PW91 run on InGaTe2 (R-3m), (11-20) surface, 6.3 Å film finished: surface energy per unit area = 0.33 J/m²
PBE run on CoSBr (No. 59), isolated sheet, 2L finished: workfunction = 5.83 eV
r²SCAN run on ordered Sn0.1Ge0.9 (No. 8), neutral germanium monovacancy (site 5 of 9), 30-atom simulation cell, Sn-rich chemical potentials (remark: doubtful: it includes the strain energy of another functional's geometry) finished: E_form = 2.81 eV
MACE-MPA-0 (machine-learned potential) run on VTiO4 (Cmmm), (100) surface, 9.8 Å film finished: surface energy per unit area = 0.48 J/m²
r²SCAN run on AuBe (No. 198) finished: density of electronic states g(E) within roughly 0.2 eV on either side of the Fermi level = 0.259 states/eV per atom
r2SCAN+D4 run on In2GaAs2Sb (P3m1) finished: density of electronic states g(E) within roughly 0.4 eV on either side of the Fermi level = 0.050 states/eV per atom
rSCAN run on ordered Na0.5Li0.5Ta0.5Nb0.5O3 (No. 146) (remark: doubtful: it includes the strain energy of another functional's geometry) finished: ΔE_mix vs. R3 NaLiTa2O6 and R3 NaLiNb2O6 = 1.861 meV per atom
r2SCAN+D3(BJ) run on ordered Sb2Se1.5Te1.5 (No. 12), isolated sheet, layer number N = 1 finished: cleavage energy Ecl = 0.32 J/m²
LDA run on KSnAs(10-10) surface (No. 186), 14.2 Å thin film (remark: doubtful: it includes the strain energy of another functional's geometry) finished: surface energy per unit area = 0.73 J/m²
LDA run on CuI (P3m1), sheet, 2 layers finished: electron effective mass m* = 0.27 m_e
PBE0@PBE run on triclinic magnesium pyroborate finished: computed largest eigenvalue gap in the neighborhood of the Fermi level = 7.727 eV, computed E_LUMO − E_HOMO = 7.727 eV
PBEsol run on ordered Hf0.2Zr0.8N(001) surface (No. 87), 4.5 Å thin film finished: workfunction = 2.77 eV
PBE run on WC-type NbN (P-6m2), (11-20) surface, 8.8 Å film finished: workfunction = 4.13 eV; vs experiment: NbN (phase not stated): work function 3.92 eV
r²SCAN run on YSc5In2N8 (No. 160), substitutional carbon impurity at the nitrogen site (site 7 of 8), 1-in-24 replacement finished: length of lattice vector a = 3.265 Å, lattice constant c = 63.15 Å, average distance from the dopant site to its 6 nearest neighbors = 2.288 Å, relative change in mean atomic volume = 0.492 %
LDA run on KCl (potassium chloride) (No. 221), substitutional rubidium impurity at the potassium site, 1-in-16 replacement finished: substitution energy E_sub = 0.02 eV
PBEsol run on InAlS3 (No. 148), substitutional zinc impurity at the aluminum site, 1-in-6 replacement (remark: doubtful: the moment doesn't fit the electron count, so bands are partly filled on this k-mesh) finished: net μ_spin per cell = 0.750 Bohr magnetons, maximum local spin moment = 0.115 Bohr magnetons
PBE run on Ca2PbF6 (P-3m1), (10-10) surface, 7.0 Å film finished: ionization potential = 6.98 eV
PBE run on MoRu (No. 187), substitutional gold impurity at the ruthenium site, 1-in-18 replacement finished: substitution energy E_sub = 0.27 eV
PBEsol run on NiPt (R-3m) finished: density of electronic states g(E) within roughly 0.2 eV on either side of the Fermi level = 1.449 states/eV per atom, mean magnitude of the group velocity on the Fermi surface = 3.399 10⁵ m/s, spin polarization near EF = -64.64 %, maximum local spin moment = 0.783 Bohr magnetons; vs experiment: Ni0.5Pt0.5 (alloy, Fm-3m): ordered moment 0.28 μB (for Ni, magnetic diffuse neutron scattering)
r2SCAN+D3(BJ)-ATM run on half-Heusler ScPtSb (F-43m), Ca substituting for Sc, 1 in 16 (remark: doubtful) finished: substitution energy E_sub = 0.73 eV
r²SCAN run on Cs2FI (No. 127) finished: electron effective mass m* = 0.39 m_e
PET-OMat-S (machine-learned potential) run on ordered Sc0.5Ga0.5N (No. 156) finished: average volume per atom = 13.2 Å³/atom
PBE run on β-germanium nitride(0001) surface (No. 176), 4.6 Å thin film finished: electron affinity = 5.60 eV
PET-MAD-S 1.6 (machine-learned potential) run on ordered Ge1.5Sn1.5N4 (No. 174) finished: average volume per atom = 14.3 Å³/atom